Simulation summary

tetragonal Sc4Li3Zn (P4/mmm) by PBEsol -> ρ_calc 2.783 g/cc, mean nearest-neighbour distance 2.936 Å, a-axis lattice constant 3.388 Å, unit-cell parameter c 13.83 Å, Li-site bond length averaged over the 8 nearest neighbours 2.984 Å
InGaO3 II by r²SCAN -> ρ_calc 6.667 g/cc, mean nearest-neighbour distance 1.992 Å, a-axis lattice constant 3.329 Å, unit-cell parameter c 12.07 Å, mean first-shell distance ⟨R⟩ for the O site 2.077 Å; vs experiment: a = 3.31, c = 12.039 Å (diffraction)
Ag4Cu2Sn2SOTe6 (Cm) by r²SCAN -> ρ_calc 6.195 g/cc, mean nearest-neighbour distance 2.381 Å, a-axis lattice constant 12.74 Å, b 8.559 Å, unit-cell parameter c 7.914 Å, β (conventional cell) 90.29 degrees
rhombohedral mercury dichloride (R-3m) by rev-vdW-DF2 -> ρ_calc 5.811 g/cc, mean nearest-neighbour distance 2.708 Å, a-axis lattice constant 3.935 Å, Hg-site bond length averaged over the 6 nearest neighbours 2.708 Å; vs experiment: HgCl2 (orthorhombic, Pnma): density 5.44 g/cm³ (298 K)
tetragonal Ni2CrSe4 (P-42m) by rev-vdW-DF2 -> ρ_calc 5.446 g/cc, mean nearest-neighbour distance 2.282 Å, a-axis lattice constant 5.299 Å, unit-cell parameter c 5.269 Å, Ni-site bond length averaged over the 4 nearest neighbours 2.320 Å
monoclinic MnV2Te4 (Cm) by PBEsol -> ρ_calc 7.608 g/cc, mean nearest-neighbour distance 2.633 Å, b 3.570 Å, unit-cell parameter c 6.551 Å, β (conventional cell) 116.1 degrees, Mn-site bond length averaged over the 8 nearest neighbours 2.818 Å
tetragonal UNiSb2 (P4/nmm) by PBEsol (remark: not the ground state) -> ρ_calc 10.90 g/cc, mean nearest-neighbour distance 2.793 Å, a-axis lattice constant 4.298 Å, unit-cell parameter c 8.911 Å, Ni-site bond length averaged over the 12 nearest neighbours 2.862 Å; vs experiment: a = 4.322, c = 9.081 Å
monoclinic Zr2OsSi2 (C2/m) by r²SCAN -> ρ_calc 8.352 g/cc, mean nearest-neighbour distance 2.533 Å, a-axis lattice constant 10.06 Å, b 4.040 Å, unit-cell parameter c 9.547 Å, β (conventional cell) 118.5 degrees